Simulation summary

AgNb (space group Pmma) / DFT (PBEsol) / heat of formation 0.2 eV per atom
Hf2Si3C4Ge (space group R3m), +1.5% biaxial strain in the (0001) plane / rev-vdW-DF2 / a 3.240 angstrom / c lattice constant 46.15 angstrom / mass per unit volume 6.673 g/cc / mean NN distance 2.015 angstrom / minimum first-shell coordination distance d_min of Hf 2.070 angstrom / longest Hf–X distance (X = first-shell neighbor) 2.253 angstrom
HgPtO2 (space group P21/c), ε_[010] = -1%, uniaxial / DFT (PBEsol) / a 5.040 angstrom / cell length b 4.419 angstrom / c lattice constant 5.428 angstrom / mass per unit volume 11.96 g/cc / mean NN distance 2.030 angstrom / minimum first-shell coordination distance d_min of O 1.993 angstrom
Sn4S7Se (space group R3m) / DFT (PBE) / a 7.532 angstrom / c lattice constant 18.22 angstrom / mass per unit volume 4.331 g/cc / mean NN distance 2.612 angstrom
PdTiZrSi3 (space group Amm2) / PET-OMat-S (machine-learned potential) / bulk modulus 125 GPa
trigonal tellurium / PBEsol+D3 (remark: doubtful) / VRH shear modulus G 30.59 GPa / Young's modulus (Voigt–Reuss–Hill average) 76.00 GPa / C11 76.64 GPa / C12 16.90 GPa / C13 44.39 GPa / C33 100.2 GPa; vs experiment: shear modulus 16 GPa (trigonal), Young's modulus 41 GPa, C11 32.7 GPa (single crystal, 295 K, sound velocity), C12 8.45 GPa (single crystal), C13 24.9 GPa (single crystal), C33 71 GPa (single crystal)
InSr2SbO6 (space group P4/mmm) / r2SCAN meta-GGA / cell volume per atom 14 Å^3/atom
VSClBr (space group Imm2) / PBE+D3(BJ) / a 3.545 angstrom / cell length b 4.465 angstrom / c lattice constant 11.34 angstrom / mass per unit volume 3.671 g/cc / mean NN distance 2.351 angstrom
ZrSr4O6 (space group R-3c) / SevenNet-l3i5 (machine-learned potential) (remark: without LO-TO splitting) / maximum zone-center phonon frequency (no LO-TO splitting) 592 1/cm
fluorite zirconium dioxide / SevenNet-0 (machine-learned potential) / cell volume per atom 11 Å^3/atom; vs experiment: volume 10.99 Å³/atom (diffraction)
zinc-blende mercury telluride / PET-OMat-S (machine-learned potential) (remark: without LO-TO splitting) / maximum zone-center phonon frequency (no LO-TO splitting) 102 1/cm; vs experiment: HgTe (zinc blende, F-43m): highest zone-centre phonon 116 cm⁻¹ (film, 1.5 K, resonant Raman scattering)
HfZrO4 (space group Pc), +2% biaxial strain in the (100) plane / MACE-MPA-0 (machine-learned potential) / strain-induced change in total energy 10.46 meV per atom / average of the two in-plane principal stresses (tension taken as positive) 6.637 GPa
hcp platinum / PBEsol+SOC / density of electronic states g(E) within roughly 0.2 eV on either side of the Fermi level 1.569 states/eV per atom / mean magnitude of the group velocity on the Fermi surface 3.622 10⁵ m/s
Sr2MgMoO6 (space group I4/m), -2.4% uniaxial strain along [100] / PET-OMat-S (machine-learned potential) / strain-induced change in total energy 4.359 meV per atom / applied uniaxial stress (σ > 0 for tension) -4.628 GPa
Fe2Co (space group R32) / WC / density of electronic states g(E) within roughly 0.2 eV on either side of the Fermi level 1.391 states/eV per atom
FeSrBaH6 (space group F-43m) / PET-OMat-S+D3(BJ) (machine-learned potential) / cell volume per atom 12 Å^3/atom